r2SCAN meta-GGA run on N1 P1 Sc2 (P4/mmm), at 3 GPa finished: unit cell dimension a = 3.470 Å, length of lattice vector c = 4.953 Å, density = 3.756 g/cm³, average nearest-neighbor distance = 2.454 Å, distance from nitrogen to the closest atom in its first coordination shell = 2.454 Å, maximum distance from N to its first-shell neighbors = 2.477 Å
HSE06 hybrid DFT run on Sn₂HfO₄ (tin hafnium oxide) (P4₂/mbc) finished: cell volume per atom = 17.3 Å³/atom
PBEsol+SOC run on NaIBr6 (R-3) finished: elastic tensor component C33 = 22.16 GPa, elastic tensor component C44 = 4.58 GPa, Poisson's ratio (Voigt–Reuss–Hill average) = 0.320, longitudinal acoustic velocity (polycrystalline average) = 2.175 km s⁻¹, speed of sound (shear waves, polycrystal) = 1.120 km s⁻¹, Debye temperature (elastic) = 117.7 K
SOGGA run on Hg2GeSiAs4 (I-4), -2% uniaxial strain along [001] finished: lowest q = 0 optical phonon frequency ν_opt (minus sign if imaginary) = 20.35 cm^-1
DFT (PBEsol) run on Ti₂NbSi₃ (titanium niobium silicide) (P6̄m2) (remark: without LO-TO splitting) finished: maximum zone-center phonon frequency (no LO-TO splitting) = 420 cm^-1
MACE-MPA-0 (machine-learned potential) run on Ti₂S (titanium sulfide) (P6₃/mmc) finished: cell volume per atom = 16.1 Å³/atom [experimental value: Ti2S (Pnnm): volume 14.72 Å³/atom (diffraction)]
HSE06 hybrid DFT run on B2 Ga1 P3 (P3m1) finished: cell volume per atom = 14.2 Å³/atom
HSE06 hybrid DFT run on AgCuZnSiSe4 (I-4) finished: calculated lowest direct bandgap = 1.922 eV, hole effective mass m_h* harmonically averaged over directions = 0.389 m_e
r2SCAN meta-GGA run on MgYZnGe2 (P3m1) finished: cell volume per atom = 21.5 Å³/atom
rSCAN run on rock-salt gallium telluride, +6.75% shear strain between [001] and [110] finished: calculated bandgap energy = 0.00 eV [experimental value: unstrained GaTe (layered, C2/m): band gap 1.8 eV (0 K)]
PET-OMAD-S (machine-learned potential) run on Al2 Ca1 Si1 Sn1 (P3m1) (remark: without LO-TO splitting) finished: maximum zone-center phonon frequency (no LO-TO splitting) = 330 cm^-1
HSE06 hybrid DFT run on Os-Al compound Os₃Al (Fm3̄m) finished: lowest q = 0 optical phonon frequency ν_opt (minus sign if imaginary) = 173.8 cm^-1
HSEsol run on Pd-Cd compound PdCd (Pm3̄m), on the lattice of PdIn (remark: doubtful) finished: mean Fermi speed = 8.922 10⁵ m/s
SOGGA11 run on F1 H1 O1 Zn1 (R3m), started as Cm finished: lowest q = 0 optical phonon frequency ν_opt (minus sign if imaginary) = 149.0 cm^-1, average electronic part of the relative permittivity = 2.371, zero-frequency electronic refractive index (directional average) = 1.540, double refraction (n_e − n_o) = -0.113
r2SCAN meta-GGA run on Ca₂AlTaO₆ (calcium aluminum tantalum oxide) (R3̄) finished: cell volume per atom = 11.1 Å³/atom
DFT (PBEsol) run on Ni6Zn2N (Fm-3m) finished: formation energy = -0.23 eV atom⁻¹
r²SCAN+SOC run on Mg-Li-Ag compound Mg₄LiAg₂ (R3̄m) finished: cell volume per atom = 20.0 Å³/atom
rMS-RPBEl run on Ti-Mg compound Ti₄Mg₃ (P6/mmm) finished: density of states within about 0.2 eV of the Fermi energy = 1.566 states/eV per atom
r²SCAN+SOC run on La3Tl3S3Te2Se (Cm) finished: electron effective mass m* = 1.00 m_e
HSE06 hybrid DFT run on B2 O4 S1 Se1 Y2 (Cm) finished: calculated bandgap energy = 3.53 eV
MACE-MPA-0+D3(BJ) (machine-learned potential) run on Ag1 Ca2 I1 O6 (R3), +1.5% uniaxial strain along [1-100] finished: E_strain = 0.821 meV per atom, tension-positive uniaxial stress = 1.237 GPa
DFT-LDA run on LiSrTlCl₆ (lithium strontium thallium chloride) (P312) finished: electron effective mass m* = 0.54 m_e
HISS run on KScS₂ (potassium scandium sulfide) (P3̄m1) finished: calculated bandgap energy = 3.41 eV
DFT (PBEsol) run on magnesium thiogallate (MgGa₂S₄) (P4̄2m) finished: G_VRH = 23.07 GPa, aggregate Young's modulus Y (VRH) = 59.65 GPa, elastic tensor component C11 = 73.09 GPa, elastic tensor component C12 = 54.19 GPa, elastic tensor component C13 = 31.20 GPa